Calculated properties

| crystal | symmetry | expt. | theory | volume [Å³ per atom] |
|---|---|---|---|---|
| Ca2SnO4 (dicalcium stannate) | Pccn, orthorhombic | Ca2SnO4 (Pbam): volume 13.02 Å³/atom (diffraction) | r2SCAN | 13.6 |
| SnIn2MnCl6 | R-3, rhombohedral | - | r²SCAN+U+rVV10 | 27.9 |
| LiNpO6As | P-1, triclinic | - | r²SCAN+U | 14.3 |
| RhCuSe4 | P2/m, monoclinic | - | r2SCAN | 20.7 |
| TlYSeS | P63mc | - | r²SCAN+rVV10 | 27.1 |
| La2Te3 (dilanthanum tritelluride) | Pnma, orthorhombic | - | r²SCAN+rVV10 | 34.2 |
| Sc3Ta2WC6 | C2/m | - | r2SCAN | 11.5 |
| PdNiCa2N | P4/mmm, tetragonal | - | r2SCAN | 17.5 |
| SrLaZn2 | P4/mmm | - | r2SCAN | 27.9 |
| Zn11MnLa | C2/m, monoclinic | - | r2SCAN | 15.9 |
| Cu4Zr | I4/m, tetragonal | - | r2SCAN | 13.6 |
| PtPd2V | I4/mmm, tetragonal | - | r2SCAN | 14.6 |
| Ta6IrSn | Pm-3 | - | r2SCAN | 17.7 |
| AgRa2F6 | Cmce, orthorhombic | - | r2SCAN | 17.3 |
| Al3PtSr2 | P63/mmc, hexagonal | - | r2SCAN | 22.1 |
| Rb4(O2)3 (rubidium sesquioxide) | Fdd2, orthorhombic | Rb4(O2)3 (I-43d): volume 20.03 Å³/atom (diffraction) | r2SCAN | 20.0 |
| C6H4N10S2Zn | C2/c, monoclinic | volume 13.01 Å³/atom (173 K, diffraction) | r²SCAN+rVV10 | 12.5 |
| CuRbH2 | Fd-3m, cubic | - | r2SCAN | 14.6 |
| ordered Cs0.25Rb0.25K0.5I | P2/m, monoclinic | - | r²SCAN+rVV10 | 47.6 |
| ErAgP2Se6 | P-31c | - | r²SCAN+rVV10 | 25.2 |
| Sn7Ni2Nd3 | Cmmm, orthorhombic | - | r2SCAN | 24.0 |
| Fe3Fr2S4 | Ibam, orthorhombic | - | r²SCAN+rVV10 | 24.8 |
| IrLaGeP | P4/nmm, tetragonal | - | r2SCAN | 20.9 |
| CrCa3N4 | Pmn21, orthorhombic | - | r2SCAN | 15.5 |